Task: estimate the DFT-r2SCAN result for BaLaMn₂S₅ (P4/mmm, No. 123) ((001) in-plane biaxial strain of -0.75%).
Answer: theoretical bandgap 0.00 eV

Task: estimate the DFT-r2SCAN result for Ag3P11 (Cm) (at 4.5 GPa).
Answer: direction-averaged hole mass m_h (harmonic mean) 0.330 m₀

Task: estimate the SevenNet-0 (machine-learned potential) result for In2Ga2AsSb3 (R-3m).
Answer: volume 25.3 Å^3/atom

Q: What does DFT-PBEsol give for Y₅N (R3̄m, No. 166)?
A: The volume is 25.6 Å^3/atom.

Task: estimate the DFT-HSE06 result for AuBiTe (C2/c) (+0.8% biaxial strain in the (001) plane).
Answer: maximum first-shell Au–neighbour separation r_max 3.398 angstrom and out-of-plane strain normal to (001) -0.225 %

Task: estimate the PET-OMAD-S (machine-learned potential) result for CuGeSe₂ (R3̄m, No. 166).
Answer: formation enthalpy -0.15 eV per atom
In the lab, CuGeSe2 (phase not stated) shows a formation enthalpy of -129 kJ/mol, or -0.334 eV/atom (298 K, EMF).

Task: estimate the MACE-MPA-0+D3(BJ) (machine-learned potential) result for HgBrI (Cmc2₁, No. 36).
Answer: volume 35.7 Å^3/atom

Q: What does DFT-r2SCAN give for BaSbAs₂ (C2/m, No. 12)?
A: The volume is 30.3 Å^3/atom.

Q: What does DFT-HSE06 give for MnRuCl6 (C2/m) (on the lattice of MnRuBr6)?
A: The net magnetic moment μ is 0.87 μB per atom.

Task: estimate the HSE06+D3(BJ) result for 1T-TiSe2 (P-3m1) (at 0.5 GPa).
Answer: theoretical bandgap 0.00 eV
Measurements on TiSe2 (1T, normal (undistorted) phase, P-3m1) at ambient pressure find a band gap of 0.08 eV (single crystal, ARPES).

Task: estimate the DFT-HSE06 result for HfTa2VO8 (C222) (at 6 GPa).
Answer: net magnetic moment μ 0.24 μB per atom

Task: estimate the r2SCAN+D3(BJ) result for C₄H₂₀Cl₆Ir₂O₆ (P1̄, No. 2) ((001) in-plane biaxial strain of +0.8%).
Answer: maximum first-shell H–neighbour separation r_max 1.090 angstrom and out-of-plane strain normal to (001) -0.822 %

Q: What does DFT-PBEsol give for ZnInAsSe (R3m, No. 160) (remark: doubtful: the gap is so narrow that the bands may be crossed or inverted)?
A: The theoretical smallest direct gap is 0.060 eV.

Q: What does DFT-HSE06 give for CaPb₂Hf₃O₉ (Cmmm, No. 65) (P = 4.5 GPa)?
A: The theoretical smallest direct gap is 4.311 eV.

Q: What does DFT-r2SCAN give for Ti₂MnIr₂PdAl₂ (P4̄m2, No. 115) ((001) in-plane biaxial strain of +0.8%) (remark: doubtful)?
A: The strain energy E_s is 1.118 meV/atom.

Task: estimate the r2SCAN+D3(BJ) result for SiHBr₃ (P6₃, No. 173) (P = 4 GPa).
Answer: lowest zone-center optical phonon frequency (negative if imaginary) 59.69 1/cm

Task: estimate the PET-OMat-S (machine-learned potential) result for Cu₂SiSTe₂ (I4mm, No. 107).
Answer: lowest zone-center optical phonon frequency (negative if imaginary) -85.95 1/cm

Q: What does r2SCAN+D3(BJ) give for ordered In₀.₂₅Al₀.₇₅Se (P6₃mc, No. 186)?
A: The photon energy at which the absorption coefficient reaches 10 μm⁻¹ is 3.025 eV, the spectral reflectance at 589 nm is 23.47 %, the refractive index n (λ = 589 nm) is 2.879, the extinction coefficient κ (λ = 589 nm) is 0.006, the refractive index n (λ = 193 nm) is 1.905 and the extinction coefficient κ (λ = 193 nm) is 2.475.

Q: What does DFT-r2SCAN give for MgHgSn₂Sb₄ (I4̄, No. 82)?
A: The formation enthalpy is -0.10 eV per atom.

Q: What does DFT-r2SCAN give for Au₇Cu₂In₂ (Immm, No. 71) ((001) in-plane biaxial strain of -1.5%)?
A: The unit-cell parameter a is 3.704 angstrom, the unit-cell parameter b is 7.999 angstrom, the lattice constant c is 13.15 angstrom, the mass density is 14.80 g/cm3, the mean distance to the closest neighbouring atom is 2.719 angstrom and the shortest In nearest-neighbour distance is 2.812 angstrom.

Q: What does DFT-r2SCAN give for Co₂Al₃ (P3̄m1, No. 164) ((112̄0) in-plane biaxial strain of -2%)?
A: The density of states N(E) averaged over approximately E_F ± 0.2 eV is 0.730 states/eV per atom, the strain energy E_s is 11.23 meV/atom and the direction-averaged in-plane stress σ_ip (positive for tension) is -6.967 GPa.

Q: What does rSCAN give for HfSSe (P6₃mc, No. 186) (+0.75% axial strain in the [11̄00] direction)?
A: The theoretical smallest direct gap is 1.828 eV.

Q: What does DFT-HSE06 give for Cs₂RbAsF₆ (Fm3̄m, No. 225)?
A: The unit-cell parameter a is 9.497 angstrom, the mass density is 4.189 g/cm3 and the mean distance to the closest neighbouring atom is 2.382 angstrom.

Q: What does rMS-RPBEl give for MnP₂Se₂ (P3̄m1, No. 164)?
A: The theoretical bandgap is 0.00 eV.

Q: What does DFT-PBEsol give for Fe₅BSi₂ (I4/mcm, No. 140)?
A: The density of states N(E) averaged over approximately E_F ± 0.4 eV is 0.928 states/eV per atom, the spin polarization near the Fermi level is -32.50 %, the arithmetic mean of the Voigt and Reuss shear moduli is 121.0 GPa, the aggregate Young's modulus Y (VRH) is 305.0 GPa, the C11 is 419.7 GPa and the C12 is 136.1 GPa.

Q: What does mTASK give for Ag2ZnSiS4 (I-4)?
A: The direction-averaged hole mass m_h (harmonic mean) is 1.019 m₀.

Q: What does SCAN+rVV10 give for Rb₄TeSSe₄ (Cm, No. 8) ((100) in-plane biaxial strain of +1.6%)?
A: The theoretical bandgap is 1.03 eV.

Q: What does HSE12s give for Co2B (I4/mcm) (+1% uniaxial strain along [110]) (remark: doubtful: it relaxed to a cell whose proportions differ from the given one's by over 8%)?
A: The theoretical bandgap is 0.00 eV.
Measurements on unstrained Co2B (I4/mcm) find a band gap of 0 eV (a metal, no gap).

Q: What does DFT-r2SCAN give for TiMoMn₄ (F4̄3m, No. 216) ((001) in-plane biaxial strain of +0.8%)?
A: The volume is 12.3 Å^3/atom.

Q: What does PET-OMat-S (machine-learned potential) give for Ti₃Si (Cmcm, No. 63)?
A: The volume is 15.6 Å^3/atom.

Task: estimate the MACE-MPA-0 (machine-learned potential) result for Sr₂IrInO₆ (C2/m, No. 12).
Answer: arithmetic mean of the Voigt and Reuss shear moduli 42.53 GPa, aggregate Young's modulus Y (VRH) 115.4 GPa, Voigt-Reuss-Hill Poisson ratio ν_VRH 0.357, isotropic aggregate V_P 5.197 km/s, shear sound speed (polycrystalline) 2.453 km/s and Debye characteristic temperature from elastic data 344.4 K

Task: estimate the DFT (LDA) result for CeAu₄ZnGa (P4₂/mmc, No. 131).
Answer: net magnetic moment μ 0.08 μB per atom